Computed values

Calculations on PdGa5 (I4/mcm) with r2SCAN meta-GGA yield a volume of 17.1 Å³/atom. When it is measured, the volume is 17.33 Å³/atom (diffraction).

With r²SCAN+rVV10, we obtain for NiIrPS3 (P21) a volume of 15.1 Å³/atom.

With r²SCAN+U, we obtain for Mg2Fe2O5 (P21/c) a volume of 9.8 Å³/atom.

Calculations on Mn2Rh4GaSb (P4/mmm) with r2SCAN meta-GGA yield a volume of 14.5 Å³/atom.

Calculations on Ba3PtSe5 (P63/mcm) with r²SCAN+rVV10 yield a volume of 28.6 Å³/atom.

Calculations on iron oxychloride (Cm) with r²SCAN+U yield a volume of 17.1 Å³/atom. In the lab, FeOCl (Pmmn) shows a volume of 16.47 Å³/atom (diffraction).

Calculations on Ti6Sb2H (P-4m2) with DFT (PBEsol) yield a volume of 15.5 Å³/atom.

With PBE+U, we obtain for α-Sr2VO4 (I4/mmm) a volume of 13.7 Å³/atom. In the lab, it shows a volume of 13.22 Å³/atom (diffraction).

Calculations on ScMg5Au4 (R-3m) with r2SCAN meta-GGA yield a volume of 18.5 Å³/atom.

Calculations on Fe2RhB (Cmcm) with r2SCAN meta-GGA yield a volume of 11.0 Å³/atom.

With r2SCAN meta-GGA, we obtain for Na3Pb5 (I4122) a volume of 28.8 Å³/atom.

Calculations on manganese dioxide (R-3m) with r²SCAN+rVV10 yield a volume of 10.4 Å³/atom. Experiment gives MnO2 (P42/mnm) a volume of 9.25 Å³/atom (diffraction).

Calculations on Ac2NiPdO6 (R-3) with PBE+U yield a volume of 13.2 Å³/atom.

Calculations on ZnBeSi2O6 (C2) with r2SCAN meta-GGA yield a volume of 12.2 Å³/atom.

Calculations on ZrIr2H7 (C2) with r2SCAN meta-GGA yield a volume of 10.2 Å³/atom.

With r²SCAN+U+rVV10, we obtain for TlVI4 (P-1) a volume of 36.3 Å³/atom.